First-principles data

We ran PET-OMAD-S (machine-learned potential) on SrCu4Sn (F-43m) and found that its shear modulus (Hill average) is 38.68 GPa, its Young's modulus (Hill average) is 101.0 GPa, its elastic constant C11 is 126.3 GPa, its elastic constant C12 is 66.91 GPa, its elastic constant C44 is 46.15 GPa and its Poisson's ratio (Hill average) is 0.306.
When N7 Ru3 Ti2 Zr2 (R3m, No. 160) (-1.5% biaxial strain in the (0001) plane) is calculated with PBEsol, the volume is 10 Å³ per atom.
When Cr1 Mn2 O6 Zn1 (R3, No. 146) (+0.75% biaxial strain in the (0001) plane) is calculated with PBEsol, the net magnetic moment is 0.4 μB per atom.
When Ga1 Se1 Te1 Tl1 (P-6m2, No. 187) (-1.5% biaxial strain in the (0001) plane) is calculated with r²SCAN+D3(BJ), the energy relative to the unstrained cell is 3.545 meV/atom and the mean in-plane stress, positive in tension is -1.244 GPa.
We ran MS-PBEl on La2Pd4GaAl3 (P-4m2) (-2.4% uniaxial strain along [001]) (remark: doubtful) and found that its energy relative to the unstrained cell is 1.695 meV/atom.
When Ba2 Bi1 N6 Sc1 (P4/mmm, No. 123) is calculated with HSE06, the density of states within about 0.2 eV of the Fermi level is 0.785 states/eV per atom.
When O6 Pd1 Sb2 Sr1 (R3, No. 146) is calculated with PBEsol (remark: doubtful: two programs disagree under PBEsol), the volume is 14 Å³ per atom.
We ran HSE06@PBE on Hf1 S3 Zn1 (R-3, No. 148) (at 6 GPa) and found that its calculated band gap is 2.0 eV.
We ran PBEsol on Au1 Ca8 Pd5 Zn2 (Fmm2, No. 42) (Fmm2 order with 17% unlike pairs) and found that its density of states within about 0.4 eV of the Fermi level is 0.447 states/eV per atom and its energy relative to the Fmm2 order with 33% unlike pairs is -1.101 meV/atom.
We ran MACE-MPA-0 (machine-learned potential) on GaFe (Pm-3m) and found that its volume is 12 Å³ per atom. As measured, GaFe (R-3m) has a volume of 13.33 Å³/atom (diffraction).
When As2 Ga4 N1 P1 (R3m, No. 160) (at 5 GPa) is calculated with r2SCAN, the volume is 18 Å³ per atom.
We ran PBEsol on Mn7 N2 Pd1 (P4/mmm, No. 123) (remark: not the ground state; doubtful) and found that its lattice constant a is 3.711 Å, its lattice constant c is 7.712 Å, its density is 8.113 g/cm³ and its mean distance to the nearest neighbour is 2.022 Å.